Formula  Space group  System  Method  Remark  Result  expt.
O₆Pb₂TiZr  P4/mmm, no. 123  -  DFT-PBE  -  Voigt–Reuss–Hill shear modulus 83.58 GPa; E_Hill 214.5 GPa; C11 278.3 GPa; C12 119.5 GPa; C13 101.5 GPa  PbZr0.5Ti0.5O3 (alloy): shear modulus = 30 GPa (ceramic, sample possibly porous)
AlNbO₆Sr₂  P4/mmm, no. 123  -0.75% strain applied along the [100] axis  DFT-r2SCAN  -  unit-cell edge length c 7.809 Å; crystallographic density D_x 5.412 g/cc; mean NN distance 2.081 Å; min. O–1NN distance 1.947 Å; d_max from O to its first coordination shell 1.969 Å; ⟨ε_⊥⟩ 0.184 %  -
Na2InBC2  P-6m2  -  PET-MAD-S 1.6 (machine-learned potential)  -  formation energy from the elements 0.85 eV atom⁻¹  -
Al₃InN₄  Cm, no. 8  +3% strain applied along the [010] axis  PET-MAD-S 1.6 (machine-learned potential)  -  strain-induced change in total energy 9.027 meV per atom; stress along the uniaxial loading direction (positive for tension) 8.100 GPa  -
Al₅NP₄  R3m, no. 160  -  GFN1-xTB (tight binding)  -  incompressibility 72 GPa  -
cotunnite-type SnCl2  Pnma  +3% biaxial strain in the (100) plane  HSE06@PBE  -  computed band gap E_g 3.91 eV  unstrained SnCl2 (Pnma): band gap = 3.9 eV
Sr3HfCr2O9  C2/m  -  PBE+U  -  lattice constant a 7.887 Å; cell length b 7.944 Å; unit-cell edge length c 12.53 Å; β (conventional cell) 108.2 °  -
CoNiSi4  C2/m  -  DFT (LDA)  -  lattice constant a 12.45 Å; cell length b 3.751 Å; unit-cell edge length c 6.501 Å; crystallographic density D_x 5.113 g/cc; mean NN distance 2.281 Å; β (conventional cell) 100.1 °  -
PdPtCo2O4  C2/m  -2% biaxial strain in the (010) plane  SevenNet-l3i5 (machine-learned potential)  -  strain-induced change in total energy 9.588 meV per atom; mean biaxial stress (tension positive) -7.262 GPa  -
Ba5Cl2Br8  P4/n  -  DFT-PBE  doubtful  reciprocal of the direction-averaged inverse hole effective mass 1.603 m₀  -
SrSi2  P4132  -  DFT-r2SCAN  -  cell volume per atom 23.3 Å3/atom  volume = 23.26 Å³/atom (diffraction)
zinc-blende CdTe  F-43m  -  DFT-r2SCAN  -  total energy per atom referenced to the wurtzite (B4) structure -3.07 meV per atom  -
O₄TiV  -  2D slab, uniaxial strain of +0.75% in the sheet plane, transverse to the shortest primitive vector  DFT-PBE  -  magnetic moment per atom 0.17 Bohr magnetons per atom  -
MgO₂Zn  P3m1, no. 156  P3m1 ordering, 33% unlike pairs  PBE+D3(BJ)  doubtful: it includes the strain energy of another functional's geometry  relative energy vs. the P3m1 ordering with 17% heteroatomic pairs -1.841 meV per atom  -
AuGaTe₂  P3m1, no. 156  biaxial ε_∥ = +2%, (0001) plane  DFT (LDA)  -  cell volume per atom 30.2 Å3/atom  -
CdCl₂  R3̄m, no. 166  -  DFT-HSE06  -  computed band gap E_g 4.56 eV  band gap = 6.4 eV (single crystal, near-normal-incidence reflectance)